Calculated properties

Crystal; Space group; Case; Functional; Remark; Calculated band gap E_g [eV]; expt.
monoclinic LaHfFe4Si4; C2/m, no. 12; -; r²SCAN+rVV10; -; 0.00; -
Zr2Si3C3Sn2; P3m1; at 6 GPa; optB88-vdW; -; 0.00; -
monoclinic ordered Ge0.1Si0.9; Cm, no. 8; +2% uniaxial deformation along [010], cell otherwise fixed; HSE06@PBE; -; 0.98; -
cubic CsGeCl3; Pm-3m; -; RPBE; -; 1.39; -
Ga3NO3; P63/m; +1% biaxial strain in the (0001) plane; vdW-DF-C09; -; 0.00; -
orthorhombic Ga4P2AsSb; Pmm2, no. 25; +2% biaxial strain parallel to (100), zero out-of-plane strain; DFT-PBE; -; 0.00; -
orthorhombic MnFe2Co; Cmmm, no. 65; (100) biaxial strain, ε = +3%; rVV10; -; 0.00; -
cubic CaRh2O4; Fd-3m, no. 227; +4.5% uniaxial deformation along [111], cell otherwise fixed; DFT-PBE; -; 1.05; -
hexagonal ordered InTe0.5Se0.5; P-6m2, no. 187; -; hybrid DFT (HSE06); -; 0.70; -
tetragonal CsMn2Bi2; I4/mmm, no. 139; -; DFT-PBE; not the ground state; 0.00; -
hexagonal Tl (elemental thallium); P6_3/mmc, no. 194; pressurized to 3 GPa; DFT (LDA); -; 0.00; Tl (P63/mmc) at ambient pressure: band gap 0 eV (a metal, no gap)
monoclinic Sc2InN3; C2/m, no. 12; C2/m atomic arrangement with 50% mixed pairs; hybrid DFT (HSE06); -; 2.06; -
orthorhombic CdZnSeTe; Pmm2, no. 25; +2% biaxial strain parallel to (001), zero out-of-plane strain; rSCAN; -; 1.12; -
monoclinic InAl2GaPAs3; Pm, no. 6; +1.5% biaxial strain parallel to (001), zero out-of-plane strain; HSE06@PBE; -; 1.68; -
trigonal Ga4TeSeS2; P3m1, no. 156; -; PBEsol+D3(BJ); -; 0.31; -
Na5InSe2S2; P21; -0.5% uniaxial strain along [001]; PBE0@PBE; -; 3.37; -
cubic CuNi4AlSe8; F-43m, no. 216; -; DFT-PBEsol; -; 0.00; -
Ti4Co5Ni; P4/mmm; +1% biaxial strain in the (110) plane; DFT-PBEsol; -; 0.00; -
tetragonal ScYN2; P4/mmm, no. 123; -; r²SCAN0; -; 1.93; -
AgCuAl; Imm2; -; DFT (r2SCAN); -; 0.00; -
hexagonal InSb (indium monoantimonide); P-6m2, no. 187; -; DFT (LDA); -; 0.00; InSb (zinc blende, F-43m): band gap 0.24 eV
monoclinic Zr2NbWC4; C2/m, no. 12; uniaxial [100] strain of -1.2%; DFT (r2SCAN); -; 0.00; -
orthorhombic MoSi; Cmmm, no. 65; keeping the TiSi lattice; PBE+SOC; -; 0.00; -
Pb2HfTiO6; Fm-3m; -; DFT-PBE; -; 2.44; -